compound & symmetry & experiment & functional & remark & result \\
\hline
Sr3FeSbO7 & I4mm & - & r²SCAN+U & - & computed minimum direct band gap 2.19 eV; computed fundamental gap including spin–orbit effects 1.63 eV \\
LiAc2TcO6 & P21/c & - & HSE06 & - & computed minimum direct band gap 1.66 eV \\
GeO & Pca21 & - & HSE06 & - & computed minimum direct band gap 2.80 eV; computed fundamental gap including spin–orbit effects 2.70 eV \\
Cu2BrCl3 & C2/m & - & r²SCAN+U+rVV10 & - & computed minimum direct band gap 1.11 eV \\
CuAgF3 & P21/c & - & r²SCAN & - & computed minimum direct band gap 1.41 eV \\
Mn3AgO8 & C2/m & - & HSE06 & - & computed minimum direct band gap 1.14 eV \\
PbMo3(BO3)4 & C2 & - & HSE06 & - & computed minimum direct band gap 1.08 eV \\
HfTl2I5Cl & I4mm & - & HSE06 & - & computed minimum direct band gap 2.55 eV; computed fundamental gap including spin–orbit effects 2.29 eV; computed direct gap Eg,dir with spin-orbit coupling included 2.29 eV \\
CeLaK2O4 & P2/m & - & HSE06 & - & computed minimum direct band gap 2.79 eV \\
ReKCsF6 & P-31c & - & HSE06 & - & computed minimum direct band gap 4.86 eV \\
C10H10Cl2N2 & C2/c & - & HSE06 & - & computed minimum direct band gap 2.98 eV; computed fundamental gap including spin–orbit effects 2.95 eV \\
InBi3Se6 & Cmc21 & Bi1.5In0.5Se3 (alloy, R-3m): band gap = 0.6 eV (film, optical) & HSE06 & - & computed minimum direct band gap 1.57 eV; computed fundamental gap including spin–orbit effects 1.07 eV; computed direct gap Eg,dir with spin-orbit coupling included 1.13 eV \\
Ba3Sn2P4 & C2/c & - & r²SCAN+rVV10 & - & computed minimum direct band gap 0.17 eV; computed fundamental gap including spin–orbit effects 0.15 eV \\
Heusler SnTiRu2 & - & - & HSE06 & - & computed minimum direct band gap 0.71 eV; computed fundamental gap including spin–orbit effects 0.65 eV; computed direct gap Eg,dir with spin-orbit coupling included 0.70 eV \\
Nd2Si2O7 & P21/c & - & r²SCAN & 4f levels left out & computed minimum direct band gap 5.23 eV \\
ThAgFrS3 & Cmcm & - & HSE06 & - & computed minimum direct band gap 3.34 eV; computed fundamental gap including spin–orbit effects 3.28 eV; computed direct gap Eg,dir with spin-orbit coupling included 3.33 eV \\
BaZnSe2O6 & P21/c & BaZnSe2O6 (phase not stated): optical gap = 3.8 eV (monoclinic) & HSE06 & - & computed minimum direct band gap 5.34 eV; computed fundamental gap including spin–orbit effects 5.24 eV \\
MnSnGe2Br8 & P-1 & - & r²SCAN+U+rVV10 & - & computed minimum direct band gap 2.49 eV; computed fundamental gap including spin–orbit effects 2.25 eV \\
VSeBr & C2/m & - & HSE06 & - & computed minimum direct band gap 1.38 eV \\
SiS & Cmc21 & - & HSE06 & - & computed minimum direct band gap 0.97 eV; computed fundamental gap including spin–orbit effects 0.83 eV \\
C8H10I2 & C2/c & - & HSE06 & - & computed minimum direct band gap 4.41 eV; computed fundamental gap including spin–orbit effects 4.30 eV; computed direct gap Eg,dir with spin-orbit coupling included 4.36 eV \\
V2PbO6 & Pnma & band gap = 2.6 eV & HSE06 & - & computed minimum direct band gap 3.46 eV; computed fundamental gap including spin–orbit effects 3.31 eV; computed direct gap Eg,dir with spin-orbit coupling included 3.41 eV \\
Cs4GeO4 & P-1 & - & r²SCAN & - & computed minimum direct band gap 2.92 eV \\
Na2AgBr3 & Immm & - & HSE06 & - & computed minimum direct band gap 4.07 eV; computed fundamental gap including spin–orbit effects 3.52 eV \\
GaNaRb2F6 & Fm-3m & - & HSE06 & - & computed minimum direct band gap 8.67 eV; computed fundamental gap including spin–orbit effects 8.66 eV \\
VOF3 & Cm & - & HSE06 & - & computed minimum direct band gap 4.95 eV; computed fundamental gap including spin–orbit effects 4.95 eV \\
NaTl2GdF6 & I4/m & - & HSE06 & - & computed minimum direct band gap 5.34 eV; computed fundamental gap including spin–orbit effects 5.11 eV \\
V2GdSmO8 & I-4m2 & - & r²SCAN & 4f levels left out & computed minimum direct band gap 3.34 eV \\
Fe2CaBr8 & C2/m & - & HSE06 & - & computed minimum direct band gap 2.92 eV \\
GaPO3Se & P1 & - & HSE06 & - & computed minimum direct band gap 4.36 eV; computed fundamental gap including spin–orbit effects 4.29 eV \\
SrTa2V2O11 & Cm & - & HSE06 & - & computed minimum direct band gap 4.22 eV; computed fundamental gap including spin–orbit effects 4.15 eV; computed direct gap Eg,dir with spin-orbit coupling included 4.15 eV \\
Cr2Ba2KF11 & I4/mmm & - & r²SCAN+U & - & computed minimum direct band gap 4.18 eV \\